Simulation summary

At the PBEsol level, GaAl2PAs2 (P3m1) (-2.4% biaxial strain in the (0001) plane) shows a lattice parameter a of 3.866 Å, a length of lattice vector c of 9.833 Å, a calculated density of 3.973 g/cm3, an average nearest-neighbour interatomic distance of 2.382 Å, a d_min(P–first shell) of 2.357 Å and a first-shell P bond distance (max.) of 2.365 Å.
According to PBEsol, Pb2TiSnO6 (P4/mmm, tetragonal) (pressurized to 15 GPa) has a lattice parameter a of 3.913 Å, a length of lattice vector c of 7.784 Å, a calculated density of 9.434 g/cm3, an average nearest-neighbour interatomic distance of 2.084 Å, a d_min(Pb–first shell) of 2.711 Å and a first-shell Pb bond distance (max.) of 2.809 Å.
At the PBE+U level, Sr3RuCoO7 (I4mm) shows a lattice parameter a of 3.885 Å and a length of lattice vector c of 21.47 Å.
According to r2SCAN, Au2P3 (C2/m, monoclinic) (uniaxial strain ε = +1.5% along [001]) has a lattice parameter a of 5.865 Å, a unit-cell parameter b of 14.36 Å, a length of lattice vector c of 4.801 Å, a calculated density of 8.397 g/cm3, an average nearest-neighbour interatomic distance of 2.264 Å and a d_min(P–first shell) of 2.206 Å. Experiment gives Au2P3 (C2/m) a = 5.863, b = 14.439, c = 4.674 Å (X-ray diffraction, on the paper's own axes).
According to PBE, SnPN3 (Amm2, orthorhombic) has a lattice parameter a of 3.028 Å, a unit-cell parameter b of 5.506 Å, a length of lattice vector c of 8.463 Å, a calculated density of 4.513 g/cm3 and an average nearest-neighbour interatomic distance of 1.735 Å.
At the rev-vdW-DF2 level, Sc2Ge2Te5 (P-3m1, trigonal) (biaxially strained by +1% in the (0001) plane) shows a lattice parameter a of 4.212 Å, a length of lattice vector c of 16.95 Å, a calculated density of 5.569 g/cm3, an average nearest-neighbour interatomic distance of 2.926 Å, a d_min(Ge–first shell) of 2.972 Å and a first-shell Ge bond distance (max.) of 3.004 Å.
According to r2SCAN, W3Ge2Si4 (Cm) (at 2 GPa) has a lattice parameter a of 8.544 Å, a unit-cell parameter b of 3.239 Å, a length of lattice vector c of 9.730 Å, a calculated density of 10.79 g/cm3, an average nearest-neighbour interatomic distance of 2.599 Å and a d_min(Si–first shell) of 2.583 Å.
According to PBEsol, ZnGa6SiN8 (Pm, monoclinic) (pressurized to 12 GPa) has a lattice parameter a of 5.402 Å, a unit-cell parameter b of 3.081 Å, a length of lattice vector c of 10.10 Å, a calculated density of 6.163 g/cm3, an average nearest-neighbour interatomic distance of 1.852 Å and a d_min(N–first shell) of 1.699 Å.
According to PBE, NaGe3P3 (Pmc21) (-2% biaxial strain in the (001) plane) has a lattice parameter a of 3.597 Å, a unit-cell parameter b of 8.331 Å, a length of lattice vector c of 10.72 Å, a calculated density of 3.452 g/cm3, an average nearest-neighbour interatomic distance of 2.450 Å and a d_min(P–first shell) of 2.349 Å. Experiment gives NaGe3P3 (Pmc21) a = 3.628, b = 8.407, c = 10.332 Å (93 K, diffraction, on the paper's own axes).
At the PBEsol level, SbNbO4 (P4/mmm, tetragonal) shows a lattice parameter a of 3.565 Å, a length of lattice vector c of 5.197 Å, a calculated density of 7.004 g/cm3 and an average nearest-neighbour interatomic distance of 2.167 Å. In the lab, SbNbO4 (stibiocolumbite, Pna21) shows a density of 5.728 g/cm³ (calculated from X-ray cell).
According to PBEsol, Co2Ni3Si10 (R-3m, rhombohedral) (biaxially strained by -1.6% in the (0001) plane) has a lattice parameter a of 3.713 Å, a length of lattice vector c of 46.92 Å, a calculated density of 5.111 g/cm3, an average nearest-neighbour interatomic distance of 2.272 Å, a d_min(Ni–first shell) of 2.274 Å and a first-shell Ni bond distance (max.) of 2.408 Å.
According to PBE, BaSrLaRuO6 (R3, rhombohedral) (biaxially strained by -4.5% in the (0001) plane) has a lattice parameter a of 5.832 Å, a length of lattice vector c of 15.85 Å, a calculated density of 5.985 g/cm3, an average nearest-neighbour interatomic distance of 2.135 Å, a d_min(Ba–first shell) of 2.670 Å and a first-shell Ba bond distance (max.) of 3.170 Å.
At the PBEsol level, ReMn5Pt2 (Amm2, orthorhombic) shows a lattice parameter a of 4.074 Å, a unit-cell parameter b of 5.272 Å, a length of lattice vector c of 8.998 Å, a calculated density of 14.63 g/cm3, an average nearest-neighbour interatomic distance of 2.429 Å and a d_min(Pt–first shell) of 2.531 Å.
At the PBE level, InGa2AlSb4 (R3m) (+1% biaxial strain in the (11-20) plane) shows a lattice parameter a of 4.502 Å, a length of lattice vector c of 44.27 Å, a calculated density of 4.965 g/cm3, an average nearest-neighbour interatomic distance of 2.729 Å, a d_min(Al–first shell) of 2.720 Å and a first-shell Al bond distance (max.) of 2.743 Å.
At the PBEsol level, PdAg3Cu2Sn2 (Pm, monoclinic) (biaxially strained by +0.5% in the (100) plane) shows a lattice parameter a of 4.877 Å, a unit-cell parameter b of 4.569 Å, a length of lattice vector c of 5.892 Å, a calculated density of 10.05 g/cm3, an average nearest-neighbour interatomic distance of 2.750 Å and a d_min(Pd–first shell) of 2.697 Å.
At the r2SCAN level, ordered Ge1.5Si1.5N4 (Imm2, orthorhombic) (biaxially strained by +2.25% in the (100) plane) shows a lattice parameter a of 5.589 Å, a unit-cell parameter b of 5.781 Å, a length of lattice vector c of 8.160 Å, a calculated density of 5.217 g/cm3, an average nearest-neighbour interatomic distance of 1.876 Å and a d_min(Si–first shell) of 1.797 Å.